Computed values

Q: What does DFT-PBEsol give for AlCuAg (P3m1) (at 3 GPa)?
A: The lowest Γ-point phonon frequency excluding acoustic modes (imaginary reported as negative) is 86.67 cm-1.

Task: estimate the MACE-MPA-0+D3(BJ) (machine-learned potential) result for TiBaO2S (P4/mmm).
Answer: bulk elastic modulus 122 GPa

Q: What does DFT (r2SCAN) give for MoW7 (P-4m2) (-1% strain applied along the [110] axis)?
A: The strain energy is 1.669 meV atom⁻¹ and the uniaxial normal stress (compression negative) is -3.246 GPa.

Task: estimate the DFT-PBE result for Si2CGe (P3m1) ((10-10) plane strained biaxially by +1%).
Answer: atomic volume 15.7 Å³/atom

In experiments on TaO2 (I41/a), the volume is 11.31 Å³/atom (diffraction).
Task: estimate the DFT-PBE result for tantalum dioxide (TaO2) (Pbca).
Answer: atomic volume 10.9 Å³/atom

Experiment gives Si0.75Ge0.25 (diamond-type random alloy, Fd-3m) a highest zone-centre phonon of 502 cm⁻¹ (film, 300 K, Raman scattering).
Q: What does PET-OMAD-S (machine-learned potential) give for GeSi3 (P2/m) (-0.5% uniaxial strain along [100]) (remark: without LO-TO splitting)?
A: The top zone-centre optical mode is 489 cm-1.

Task: estimate the rVV10 result for VTiTa2C4 (Pmmm).
Answer: average DOS within approximately ±0.2 eV of the Fermi level 0.380 states/eV per atom

Q: What does MACE-MPA-0 (machine-learned potential) give for ZnPt2La (P6_3/mmc)?
A: The atomic volume is 19.4 Å³/atom.

Task: estimate the SCAN result for SnTiBa2O6 (P4/mmm) (remark: doubtful).
Answer: hole effective mass (harmonic mean over directions) 1.162 m₀

Task: estimate the DFT-PBE result for Al3YN4 (Cmmm).
Answer: atomic volume 10.1 Å³/atom

Experimentally, NaSbO3 (R-3) has a band gap of 3.6 eV (ilmenite).
Task: estimate the DFT-PBEsol result for brizziite (sodium antimonate).
Answer: computed energy band gap 2.79 eV

Q: What does DFT (r2SCAN) give for Co9NbTaTi (Amm2) (remark: doubtful)?
A: The net spin moment is 0.54 Bohr magnetons per atom.

Task: estimate the DFT-PBEsol result for Mg3Zn4O7 (Cm) (Cm order with 52% unlike pairs).
Answer: atomic volume 11.9 Å³/atom

Q: What does PBE+D3(BJ) give for CsTlCl3 (Pm-3m)?
A: The E_form is -1.43 eV per atom.

Q: What does DFT-PBEsol give for ε-cobalt monosilicide?
A: The atomic volume is 10.6 Å³/atom.

Task: estimate the optB86b-vdW result for YReOs2Si2 (Cmmm) (at 3 GPa).
Answer: computed energy band gap 0.00 eV

Q: What does PBE+D3(BJ) give for MoVS2Se2 (P3m1) (with the lattice vectors of NbMoS2Se2)?
A: The net spin moment is 0.13 Bohr magnetons per atom.

Task: estimate the PBE+D3(BJ) result for 1T-nickel ditelluride (P-3m1) (-1% strain applied along the [0001] axis) (remark: without LO-TO splitting).
Answer: top zone-centre optical mode 223 cm-1

Task: estimate the PBE+D3(BJ) result for VInSe4 (Pmn2_1).
Answer: atomic volume 22.0 Å³/atom

Q: What does DFT-PBE give for PtAg2 (Fm-3m) (remark: doubtful: differences from other cells or methods may come from unequal k-meshes, smearings or other settings)?
A: The bulk elastic modulus is 92 GPa.

Task: estimate the DFT (r2SCAN) result for a 2D slab of WSTe (biaxial in-plane strain ε = -0.5%).
Answer: strain energy 0.909 meV atom⁻¹ and mean in-plane 2D stress (positive = tensile) -0.743 N/m

Task: estimate the DFT-PBE result for NbTaLi2O6 (R3) (at 6 GPa).
Answer: hole effective mass (harmonic mean over directions) 1.923 m₀

Task: estimate the DFT-PBEsol result for Ti2La3N3O4 (I-4m2) (under biaxial strain of -4.5% in the (001) plane, other dimensions fixed).
Answer: computed Eg^dir 1.017 eV

Task: estimate the optB88-vdW result for Al4PAs3 (R3m) (on the lattice of Ga4PAs3).
Answer: me* 0.32 m₀